Simulation summary

| Compound | Space group | Case | measured | Functional | Remark | Result |
|---|---|---|---|---|---|---|
| Co<sub>3</sub>Sb<sub>4</sub>O<sub>6</sub>F<sub>6</sub> | #217 | - | - | PBE+U | - | maximum spin magnetic moment on a single atom 2.770 Bohr magnetons |
| Ru<sub>2</sub>Co<sub>2</sub>Cu<sub>3</sub>Al<sub>7</sub> | #99 | under 12 GPa pressure | - | DFT-PBE | doubtful | maximum spin magnetic moment on a single atom 0.000 Bohr magnetons |
| Rb<sub>3</sub>K<sub>2</sub>Mn<sub>3</sub>O<sub>6</sub> | #122 | - | - | DFT-r2SCAN | - | maximum spin magnetic moment on a single atom 4.290 Bohr magnetons |
| NbNi<sub>5</sub>O<sub>8</sub> | #12 | - | - | DFT-r2SCAN | - | maximum spin magnetic moment on a single atom 1.680 Bohr magnetons |
| AgCrS2 | C2/m | - | AgCrS2 (R3m): ordered moment = 2.66 μB (for Cr, 1.5 K, neutron powder diffraction) | DFT-PBE | - | maximum spin magnetic moment on a single atom 2.477 Bohr magnetons |
| BaMnSb<sub>2</sub> | #139 | under 8 GPa pressure | BaMnSb2 (I4/mmm): ordered moment = 3.95 μB (for Mn, at 4 K, by neutron diffraction, on a single crystal) | WC | - | maximum spin magnetic moment on a single atom 3.615 Bohr magnetons |
| BiCoO2S | Pmm2 | at 1.5 GPa | - | optB88-vdW | - | maximum spin magnetic moment on a single atom 1.765 Bohr magnetons |
| BaLa<sub>2</sub>CoO<sub>5</sub> | #127 | - | - | DFT-r2SCAN | - | maximum spin magnetic moment on a single atom 2.580 Bohr magnetons |
| Li<sub>3</sub>Fe<sub>3</sub>NbO<sub>8</sub> | #166 | uniaxially strained by +1.5% along [0001], zero transverse strain | - | DFT-PBE | - | maximum spin magnetic moment on a single atom 3.866 Bohr magnetons; strain energy per atom 0.743 meV per atom; tension-positive uniaxial stress 1.950 GPa |
| Pb<sub>2</sub>CoGe<sub>2</sub>O<sub>7</sub> | #113 | - | - | DFT-r2SCAN | - | maximum spin magnetic moment on a single atom 2.650 Bohr magnetons |
| MgCo<sub>2</sub>V<sub>2</sub>O<sub>8</sub> | #12 | - | - | PBE+U | - | maximum spin magnetic moment on a single atom 2.710 Bohr magnetons |
| H2NiO2 | P-3m1 | at 0.5 GPa | H2NiO2 (beta, brucite type, P-3m1) at ambient pressure: ordered moment = 2 μB (powder, for Ni, neutron diffraction) | LDA+U | - | maximum spin magnetic moment on a single atom 1.768 Bohr magnetons |
| NiClI | - | sheet, +1.2% in-plane biaxial strain | - | DFT-PBE | doubtful | maximum spin magnetic moment on a single atom 1.345 Bohr magnetons |
| Li<sub>2</sub>MnF<sub>6</sub> | #136 | - | - | PBE+U | - | maximum spin magnetic moment on a single atom 2.555 Bohr magnetons |
| KV<sub>6</sub>O<sub>15</sub>F | #38 | - | - | DFT-r2SCAN | - | maximum spin magnetic moment on a single atom 0.030 Bohr magnetons |
| YGdO<sub>3</sub> | #156 | - | - | DFT-PBEsol | - | maximum spin magnetic moment on a single atom 6.774 Bohr magnetons |